First-principles data

mBJ predicts that monoclinic PbCd2SeTe2 (Cm) (uniaxial strain ∥ [010]: -1.5%) has a calculated minimum vertical band gap of 2.316 eV.
r2SCANh gives tetragonal magnesium lead phosphide MgPbP2 (I-42d) (using the MgGeP2 cell parameters) a calculated minimum vertical band gap of 1.753 eV.
PBE0 gives triclinic CF5NS2 (P-1) a calculated minimum vertical band gap of 5.320 eV.
mBJ gives B4PAsSb2 (R3m) (+1% uniaxial strain along [11-20], other dimensions held) a calculated minimum vertical band gap of 1.711 eV.
DD-PBE0 gives BBr3 (P63/m) (at 3 GPa) a calculated minimum vertical band gap of 5.942 eV.
PBEsol gives CsHg2GaSe4 (I222) a calculated minimum vertical band gap of 1.291 eV.
When AlN (F-43m) is measured, the smallest direct gap is 5.93 eV (film, spectroscopic ellipsometry). PBE0 predicts that cubic aluminum nitride AlN (Fm-3m) (+1.6% strain along the [111] axis, no transverse cell relaxation) has a calculated minimum vertical band gap of 7.685 eV.
HSE06+D3 gives monoclinic I2Br (C2) (remark: doubtful: it relaxed to a cell whose proportions differ from the given one's by over 8%) a calculated minimum vertical band gap of 2.549 eV.